| Compound | Symmetry | System | Method | Result | measured |
|---|---|---|---|---|---|
| monoclinic SnCu2S3 | - | - | DFT-r2SCAN | a 6.642 angstrom; b-axis length 11.50 angstrom; lattice constant c 6.664 angstrom; density 4.739 g/cm3; average nearest-neighbour interatomic distance 2.313 angstrom; angle β between the conventional lattice vectors a and c 109.7 deg | a = 6.653, b = 11.537, c = 6.665 Å (single crystal, single-crystal X-ray diffraction, on the paper's own axes), density 4.708 g/cm³ (monoclinic, X-ray density) |
| cadmium zinc oxide (CdZn2O3) | P3m1 | - | DFT-PBE | elastic modulus C44 22.74 GPa; VRH Poisson's ratio 0.378; polycrystalline P-wave velocity 5.074 km s⁻¹; speed of sound (shear waves, polycrystal) 2.245 km s⁻¹; Debye temperature from elastic wave velocities 314.4 K | - |
| Si-I | - | - | PBE0 | theoretical smallest valence-to-conduction band gap at the same k-point 3.936 eV | smallest direct gap 3.3 eV (diamond, 300 K) |
| rock-salt AgBr | Fm-3m | - | DFT-r2SCAN | orientationally averaged effective hole mass (harmonic average) 0.575 m₀ | hole mass 1.71 m_e (single crystal, polaron mass; one of two values from band anisotropy, cyclotron resonance) |
| Cd2InAsO2 | I4/mmm | - | MACE-MPA-0 (machine-learned potential) | lowest optical phonon frequency at Γ (imaginary shown as negative) -71.47 cm⁻¹ | - |
| tantalum niobium oxide (TaNbO4) | P2_1/c | -0.5% biaxial strain in the (010) plane | DFT-r2SCAN | theoretical VBM–CBM gap 0.00 eV | - |
| BiCuNCl | R3m | - | rev-vdW-DF2 | orientationally averaged effective hole mass (harmonic average) 0.843 m₀ | - |
| cubic perovskite BiKO3 | - | at 2 GPa | DFT (LDA) | D(EF) 0.455 states/eV per atom | - |
| alpha-Ge | - | - | DFT-PBEsol | average nearest-neighbour interatomic distance 2.462 angstrom; a 5.687 angstrom; mean bond length between the Ge site and its 4 nearest neighbours 2.462 angstrom | a = 5.657 Å (fcc lattice) |
| rhombohedral BiAgSe2 | - | +1.6% biaxial strain in the (10-10) plane | DFT-PBE | a 4.165 angstrom; lattice constant c 20.16 angstrom; density 7.693 g/cm3; average nearest-neighbour interatomic distance 2.892 angstrom; minimum first-shell distance around Se 2.861 angstrom; longest Se bond length in the first coordination shell 2.997 angstrom | unstrained BiAgSe2 (R-3m): a = 4.165, c = 19.793 Å (diffraction); unstrained BiAgSe2 (room-temperature phase, hexagonal, P-3m1): density 7.94 g/cm³ (298 K, X-ray) |
| hafnium niobium oxide (HfNb3O8) | Immm | +2.4% biaxial strain in the (010) plane | DFT-PBE | density of electronic states g(E) within roughly 0.4 eV on either side of the Fermi level 0.573 states/eV per atom; E_strain 20.97 meV per atom; avg. in-plane stress (+ = tension) 11.21 GPa | - |
| indium aluminum arsenide (In3Al2As5) | R3m | - | GFN1-xTB (tight binding) | cell volume per atom 24.9 Å³ per atom | - |